Computed values

Bi2Ca (Cmcm) / AM05 / longitudinal sound velocity 2.89 km/s / v_T 1.58 km/s / Debye characteristic temperature 168 K; vs experimental value: Debye temperature = 157 K (orthorhombic ZrSi2 type, single crystal, calorimetric, low-temperature specific heat in 500 Oe)
delafossite palladium cobaltate (R-3m) / HSEsol / atomic volume 10 Å³ per atom
Bi3TeO9B (P6_3) / PBE+D3 / theoretical smallest valence-to-conduction band separation at the same k-point 2.86 eV
α-cesium chloride / GGA-PBE / heat of formation -2.0 eV/atom; vs experimental value: formation enthalpy = -443.04 kJ/mol, or -2.2959 eV/atom (298 K)
HgYCsSe3 (Cmcm) / PBE0 / theoretical smallest valence-to-conduction band separation at the same k-point 2.98 eV; vs experimental value: band gap = 2.54 eV (single crystal, (001) face, single-crystal optical absorption)
SnNb2O6 (C2/c) / r2SCAN+rVV10 / heat of formation -2.6 eV/atom
KPb2Cl5 (potassium lead chloride) (P2_1/c) / DFT-LDA (remark: the highest polar mode's) / ω_TO(Γ) 221 cm⁻¹
rhombohedral potassium iodate / GGA-PBEsol / heat of formation -1.0 eV/atom; vs experimental value: KIO3 (P1): formation enthalpy = -501.4 kJ/mol (298 K)
K3Cu3Th2S7 (Cmcm), on the r2SCAN structure / r2SCAN with independent particles and HSE06's gap, where absorption reaches 1 per μm / theoretical optical bandgap (E_g^opt) 2.89 eV; vs experimental value: optical gap = 2.49 eV (at an unstated temperature, by optical spectroscopy)
K2NiF4-type strontium orthotitanate / DFT-LDA / heat of formation -3.4 eV/atom; vs experimental value: formation enthalpy = -3.3868 eV/atom (298 K)
chalcostibite copper antimony disulfide / revPBE / atomic volume 22 Å³ per atom; vs experimental value: volume = 20.69 Å³/atom (diffraction)
ScOs2 (P63/mmc) / HSE06, corrected for spin-orbit coupling / heat of formation -0.4 eV/atom